DFT results

Calculations on InGa2B2Bi5 in No. 160 with BEEF-vdW yield a volume of 30.5 Å³ per atom. Calculations on Zn3PbHgS3Te2 in No. 8 with optPBE-vdW yield a volume of 27.7 Å³ per atom. When Cu2LiGe (Fm-3m) is measured, the volume is 12.78 Å³/atom (diffraction). With r2SCAN, we obtain for Cu2LiGe in No. 225 a volume of 12.4 Å³ per atom. With r2SCAN, we obtain for TlCsO2 in No. 160 a volume of 18.5 Å³ per atom. Calculations on AlB6N4P3 in No. 160 with PBEsol yield a volume of 9.0 Å³ per atom. Calculations on W2IrPt in Pmmm with TM yield a volume of 15.0 Å³ per atom. With PET-OMat-S (machine-learned potential), we obtain for GaZn2CaSi in No. 107 a volume of 18.7 Å³ per atom. With r2SCAN, we obtain for TiSi4C5 in R3m a volume of 10.9 Å³ per atom. With BEEF-vdW, we obtain for Cd3Be3S5Te in P3m1 a volume of 21.5 Å³ per atom. With PBEsol, we obtain for ScK2RbBr6 in No. 146 a volume of 36.8 Å³ per atom. As measured, MgB2 (P6/mmm) has a volume of 9.68 Å³/atom (diffraction). Calculations on AlB2-type MgB2 in No. 191 with PBEsol yield a volume of 9.5 Å³ per atom. Calculations on Ni2ZnGe in Fm-3m with rSCAN yield a volume of 11.8 Å³ per atom.